## monoclinic K2Mn5Cl12 (#10)
r2SCAN+U+rVV10 results
remark: the magnetic order is undecided
net moment: 1.32 μB per atom

## Cu3V4S8 (Cm)
r²SCAN results
density: 4.28 g/cm³
energy above competing phases: 73 meV/atom
cohesive energy: 4.52 eV/atom

## orthorhombic FeNiP2 (#26)
r²SCAN results
density: 6.37 g/cm³
energy above competing phases: 64 meV/atom
cohesive energy: 4.43 eV/atom
states at Fermi level: 0.36 per eV per atom

## Ag2GeTe3 (Cc)
r2SCAN+rVV10 results
volume: 30.5 Å³ per atom

## rhombohedral manganomanganic oxide (#166)
r2SCAN+U results
net moment: 0.00 μB per atom
experiment: Mn3O4 (I41/amd): net moment = 0.264 μB/atom (the net moment of a spiral magnetic structure, on a single crystal)

## orthorhombic FeCo2B (#62)
PBE results
net moment: 1.17 μB per atom

## monoclinic Na5LiO3 (#12)
PBE results
density: 2.22 g/cm³
energy above competing phases: 33 meV/atom
cohesive energy: 3.09 eV/atom

## orthorhombic Zr4CdSi2 (#65)
r²SCAN results
net moment: 0.00 μB per atom

## trigonal MgPd2Al2 (#164)
r²SCAN results
energy of formation: -0.71 eV per atom

## orthorhombic K3Te7 (#65)
PBEsol results
energy of formation: -0.50 eV per atom

## orthorhombic CsLi2Sb (#59)
PBE results
density: 3.45 g/cm³
energy above competing phases: -27 meV/atom
cohesive energy: 2.24 eV/atom

## orthorhombic LiLu2NbO6 (#58)
HSE06 results
volume: 12.8 Å³ per atom

## trigonal UPtAsH (#156)
r²SCAN results
volume: 16.2 Å³ per atom

## triclinic Ag3Ni2F7 (#2)
r2SCAN+U results
volume: 14.1 Å³ per atom

## Pb2FeOsO6 (I4mm)
PBE results
energy of formation: -1.08 eV per atom

## trigonal KBe2H5 (#150)
r²SCAN results
energy of formation: -0.23 eV per atom

## tetragonal Na2WF6 (#139)
r²SCAN results
remark: the magnetic order is undecided
net moment: 0.00 μB per atom

## monoclinic potassium dititanate (#12)
r²SCAN results
volume: 15.6 Å³ per atom

## orthorhombic ScW3ReB5 (#63)
r²SCAN results
bulk modulus: 316 GPa

## trigonal IrTeBr (#156)
DD-r2SCANH with spin-orbit coupling results
excess of the least direct gap over the band gap by DD-r2SCANH: 0.17 eV

## trigonal K3Bi2Br9 (#150)
r2SCAN+rVV10 results
density: 3.99 g/cm³
energy above competing phases: 57 meV/atom
cohesive energy: 2.81 eV/atom

## Li3SiF7 (R3)
PBE results
energy of formation: -3.05 eV per atom

## cubic Zr3AuN (#221)
r²SCAN results
energy of formation: -1.07 eV per atom

## triclinic Na4CuMn5O10 (#2)
r²SCAN results
calculated band gap: 0.84 eV

## KDy2NiO5 (C2/m)
r²SCAN results
remark: 4f moments left out
largest atomic moment: 1.21 μB
magnetisation: 0.07 T
size of the spin polarisation at Fermi level: 43 %
lead of parallel spins over the best other order: 41 meV per magnetic atom

## cubic HfGe (#225)
PBE results
energy of formation: -0.58 eV per atom

## VO (P63/mmc)
r²SCAN results
density: 5.70 g/cm³
cohesive energy: 5.73 eV/atom
experiment: VO (Fm-3m): cohesive energy = 1195 kJ/mol (heats of formation); VO (cubic, defect NaCl type, Fm-3m): density = 5.76 g/cm³

## tetragonal Mn2NF (#122)
r2SCAN+U results
energy of formation: -1.17 eV per atom

## tetragonal cobalt(IV) oxide (#122)
r2SCAN+U results
density: 2.63 g/cm³

## Ti4AlCO2 (P63/mmc)
r²SCAN results
net moment: 0.00 μB per atom

## cubic V4H7 (#215)
r²SCAN results
volume: 6.5 Å³ per atom

## tetragonal Al2CrSe4 (#82)
r²SCAN results
largest atomic moment: 3.51 μB
magnetisation: 0.26 T
lead of parallel spins over the best other order: 0.0 meV per magnetic atom